Computed values

antiperovskite Fe3PdN, oxygen substituting for nitrogen (O_{N}), x_O = 25% / PBE / density of states within about 0.4 eV of the Fermi level 0.872 states/eV per atom / spin polarisation near the Fermi level -62.70 % / net spin moment of the cell 32.27 μB / largest spin moment on one atom 2.594 μB
InGa2PSb2 (P3m1), Sn substituting for Sb (next to 3 Ga and 1 In), 1 in 8 / PBE / density of states within about 0.4 eV of the Fermi level 0.163 states/eV per atom
sodium zinc antimonide NaZnSb (P4/nmm), silver substituting for zinc (Ag_{Zn}), substitution level 1/8 / PBEsol / density of states within about 0.4 eV of the Fermi level 0.161 states/eV per atom
FeCo2Ni intermetallic (Cmmm) / r2SCAN / density of states within about 0.4 eV of the Fermi level 0.824 states/eV per atom / spin polarisation near the Fermi level -69.33 % / largest spin moment on one atom 2.871 μB
In2AlAsSb2 (P3m1), Cd substituting for Al, 1 in 4 / r2SCAN / density of states within about 0.4 eV of the Fermi level 0.146 states/eV per atom
ZrTa2WC4 (Cmmm) / PBE / density of states within about 0.4 eV of the Fermi level 0.317 states/eV per atom
Sn3CGe2 (F222) / LDA / density of states within about 0.4 eV of the Fermi level 0.181 states/eV per atom
MnFe2Pd4Ni5 intermetallic (Pmm2), cobalt substituting for nickel (Co_{Ni}) (next to 4 Fe, 4 Ni and 4 Pd), x_Co = 20% / PBEsol / density of states within about 0.4 eV of the Fermi level 0.832 states/eV per atom / spin polarisation near the Fermi level -40.76 % / net spin moment of the cell 15.18 μB / largest spin moment on one atom 3.418 μB
tantalum selenide TaSe2, chlorine substituting for selenium (Cl_{Se}) in a sheet, x_Cl = 12.5% / PBEsol / density of states within about 0.4 eV of the Fermi level 0.484 states/eV per atom
Ge3C (R3m), antimony substituting for germanium (Sb_{Ge}) (next to 3 C), substitution level 1/21 / LDA / density of states within about 0.4 eV of the Fermi level 0.149 states/eV per atom
TaWS2Se2 (P-6m2) / LDA / density of states within about 0.4 eV of the Fermi level 0.388 states/eV per atom
GeFe2O4 (I41/amd) / LDA / density of states within about 0.4 eV of the Fermi level 0.466 states/eV per atom / spin polarisation near the Fermi level -89.78 % / largest spin moment on one atom 3.514 μB; vs experiment: GeFe2O4 (Fd-3m): ordered moment 3 μB (for Fe, give or take 0.1, in a non-coplanar order with six propagation vectors, by neutron diffraction, on a single crystal)
tantalum niobium nitride Ta2NbN3 (P-6), zirconium substituting for tantalum (Zr_{Ta}) (3-fold site), x_Zr = 25% / PBEsol / density of states within about 0.4 eV of the Fermi level 0.134 states/eV per atom
Hf4CN3 (Cmmm) / PBE+SOC / density of states within about 0.4 eV of the Fermi level 0.264 states/eV per atom
platinum germanide PtGe2 (Pnnm), neutral interstitial platinum (Pt_{i}), 24 atoms/cell / LDA / density of states within about 0.4 eV of the Fermi level 0.312 states/eV per atom
titanium tantalum telluride TiTaTe4 (P-3m1), neutral tellurium vacancy (V_{Te}) (next to 3 Ta), 24 atoms/cell / vdW-DF-C09 / density of states within about 0.4 eV of the Fermi level 0.581 states/eV per atom
yttrium cobalt germanide YCo2Ge2 (I4/mmm), arsenic substituting for germanium (As_{Ge}), substitution level 1/10 / optB86b-vdW (remark: doubtful: the average over energy may be far from the value at the Fermi level itself, and can even change the other way) / density of states within about 0.4 eV of the Fermi level 0.699 states/eV per atom
NbWMo intermetallic (P3m1), lead substituting for niobium (Pb_{Nb}), substitution level 1/9 / PBEsol / density of states within about 0.4 eV of the Fermi level 0.569 states/eV per atom
Ag6InSn intermetallic (P4/mmm) / PBEsol (remark: doubtful) / density of states within about 0.4 eV of the Fermi level 0.278 states/eV per atom
Si3GeSn2 (P3m1) / LDA / density of states within about 0.4 eV of the Fermi level 0.057 states/eV per atom
Ge5C (I-4m2), neutral germanium vacancy (V_{Ge}) (site 1 of 3), 30 atoms/cell / GFN1-xTB (tight binding) / density of states within about 0.4 eV of the Fermi level 0.264 states/eV per atom
MgAl2 intermetallic (I4/mmm), neutral aluminum vacancy (V_{Al}), 27 atoms/cell / r2SCAN / density of states within about 0.4 eV of the Fermi level 0.396 states/eV per atom
Si4Ge3C (P3m1) / r2SCAN / density of states within about 0.4 eV of the Fermi level 0.081 states/eV per atom / energy of mixing from SiC and SiGe in the P63mc structure 351.8 meV/atom
B20 PtAl (P213), Cd substituting for Al, 1 in 16 / PBE (remark: doubtful) / density of states within about 0.4 eV of the Fermi level 0.249 states/eV per atom